First-principles data

| crystal | symmetry | system | theory | remark | result | lab value |
|---|---|---|---|---|---|---|
| CsMn2P2 | I4/mmm, tetragonal | -0.8% isotropic strain within the (001) plane | PBEsol | - | net magnetic moment μ 0.70 μB per atom | - |
| HfTaCN | P3m1, trigonal | - | rev-vdW-DF2 | - | calculated band gap 0.00 eV | - |
| orthorhombic BaSi2 | - | - | PBE | - | unit-cell edge length a 9.045 Å; lattice parameter b 6.755 Å; lattice constant c 11.59 Å; calculated density 3.631 g/cm³; average nearest-neighbour interatomic distance 2.748 Å; shortest interatomic distance involving Ba 3.397 Å | a = 8.92, b = 6.75, c = 11.57 Å (diffraction, on the paper's own axes), density 3.54 g/cm³ (orthorhombic BaSi2 type) |
| FeCoNi2 | Pmmm | - | SevenNet-0 (machine-learned potential) | - | compression modulus 142 GPa | - |
| Hf3Si3N8 | Imm2, orthorhombic | - | LDA | doubtful | hole effective mass (harmonic mean over directions) 2.264 m_0 | - |
| defect chalcopyrite HgGa2S4 | I-4 | +1% biaxial strain in the (001) plane | HSE06@PBE | - | calculated band gap 2.65 eV | unstrained HgGa2S4 (I-4): band gap 2.84 eV (300 K, same data interpreted as direct gap, unpolarized, optical measurements) |
| RuPtNi2Si4 | Pm | - | TPSS | - | average DOS within approximately ±0.2 eV of the Fermi level 0.356 states/eV per atom | - |
| RhCuAl4 | P4/mmm | at 12 GPa | PBEsol | - | unit-cell edge length a 4.086 Å; lattice constant c 5.371 Å; calculated density 5.080 g/cm³; average nearest-neighbour interatomic distance 2.441 Å; shortest Al–X distance (X in the first shell) 2.439 Å; maximum distance from Al to its first-shell neighbors 2.890 Å | - |